crystal, symmetry, system, experimental value, theory, remark, result
Ga₅MgO₈, #216, -, -, MACE-MPA-0 (machine-learned potential), -, cell volume per atom 10.9 Å³/atom
AuSiAs, R3m, -, -, WC, -, electron effective mass m* 0.16 m₀
chalcopyrite ZnGeAs₂, -, biaxially strained by +2.4% in the (001) plane, unstrained ZnGeAs2 (I-42d): volume = 22.40 Å³/atom (diffraction), DFT-HSE06, -, cell volume per atom 23.4 Å³/atom
PtMo₂Ti, #40, -, -, DFT-HSE06, doubtful: it includes the strain energy of another functional's geometry, ΔH_f -0.37 eV/atom
PbSe2, Pa-3, +1.2% biaxial strain in the (111) plane, -, GFN1-xTB (tight binding), -, strain-induced change in total energy 1.630 meV/atom; average in-plane stress (σ_xx + σ_yy)/2 (tensile > 0) 0.816 GPa
HfS, #194, -, -, AM05, -, DOS within ~0.2 eV of E_F 0.303 states/eV per atom; mean Fermi speed 4.979 10⁵ m/s
GaO, Imm2, +1% uniaxial strain along [010], -, revPBE0, -, calculated electronic band gap 3.55 eV
Ni2Fe3, Immm, -, -, DFT-HSE06, doubtful: it relaxed to a cell whose proportions differ from the given one's by over 8%, cell volume per atom 12.0 Å³/atom
AuInS2, Pmn21, -, -, PET-OMAD-S (machine-learned potential), without LO-TO splitting, highest Γ-point phonon frequency 331 cm⁻¹
KI2, R-3m, -, -, DFT-HSE06, -, calculated smallest valence-to-conduction band gap at the same k-point 2.096 eV
Bi₂Sn₂Mg, #36, -, -, MACE-MPA-0 (machine-learned potential), -, lowest zone-centre optic mode frequency (negative when imaginary) 16.21 cm⁻¹
ZrTaN, #129, -, -, DFT-PBEsol, -, DOS within ~0.2 eV of E_F 0.676 states/eV per atom; G_VRH 72.60 GPa; polycrystalline Young's modulus (Hill) 195.0 GPa; C11 351.3 GPa; C12 186.2 GPa; C13 136.8 GPa
BiMgNa, #216, -, -, DFT-HSE06, -, calculated electronic band gap 0.58 eV
Al₂Ga₂InAs₅, #119, +3% [110] uniaxial strain, -, GFN1-xTB (tight binding), -, strain-induced change in total energy 3.395 meV/atom; tension-positive uniaxial stress 1.618 GPa
MgCN₂, #166, biaxially strained by +1.5% in the (0001) plane, "unstrained MgCN2 (R-3m): a = 3.273, c = 14.128 Å (powder X-ray diffraction)", DFT-HSE06, -, cell length a 3.319 Å; c-axis lattice parameter 14.04 Å; calculated density 2.393 g/cm^3; mean nearest-neighbour (NN) spacing 1.472 Å; shortest N nearest-neighbour distance 1.223 Å; largest N–ligand distance in the first coordination shell 1.223 Å
MgZnCdSe3, P21, -, -, DFT-PBEsol, -, static dielectric constant 9.2
tetragonal rutile VO₂, -, +2% [110] uniaxial strain, unstrained VO2 (P42/mnm): volume = 9.77 Å³/atom (diffraction), HSE12s, -, cell volume per atom 9.8 Å³/atom
MnV₃Ti₂, #166, -, -, DFT-HSE06, without LO-TO splitting, highest Γ-point phonon frequency 359 cm⁻¹
GaAgSeTe, #9, -, -, DFT-HSE06, -, cell volume per atom 27.9 Å³/atom
InGa2P2As, I-4m2, -, -, DFT-r2SCAN, -, hole effective mass m_h* harmonically averaged over directions 0.174 m₀
In₆Cd₃Hf₂La, #12, -, -, DFT-PBEsol, -, θ_D from the mean sound velocity 248.9 K
Zn₇CdS₅Se₃, #156, -, -, DFT-PBEsol, -, θ_D from the mean sound velocity 297.7 K
Sr₄SbPBr₂, #119, -, -, DFT-r2SCAN, -, static dielectric constant 13.3
Al₂Hg, #225, -, -, DFT (LDA), -, cell volume per atom 19.9 Å³/atom